Calculated properties

## MoTaC2 (molybdenum tantalum carbide) (#164)
DFT (PBEsol) results
average volume per atom: 10.9 Å³/atom

## intermetallic YCr5Fe7 (#44), -1% biaxial strain in the (001) plane
PET-OMat-S (machine-learned potential) results
average volume per atom: 12.3 Å³/atom

## O3-NaScO2 (#166), +2.4% uniaxial strain along [0001]
PET-MAD-S 1.6+D3(BJ) (machine-learned potential) results
average volume per atom: 11.6 Å³/atom
measured: unstrained NaScO2 (R-3m): volume = 11.77 Å³/atom (diffraction)

## GeSi2N4 (R3m), at 16 GPa
MACE-MPA-0 (machine-learned potential) results
average volume per atom: 8.5 Å³/atom

## Mo3WSi8 (Immm)
DFT (PBE) results
average volume per atom: 13.6 Å³/atom

## ScSbSe3 (Immm), at 4 GPa
PET-OMAD-S (machine-learned potential) results
average volume per atom: 22.2 Å³/atom

## cotunnite-type CdF2
MACE-MPA-0 (machine-learned potential) results
average volume per atom: 12.8 Å³/atom
measured: CdF2 (Fm-3m): volume = 13.03 Å³/atom (diffraction)

## intermetallic NbMo3 (#12), Immm order
DFT (PBEsol) results
average volume per atom: 15.8 Å³/atom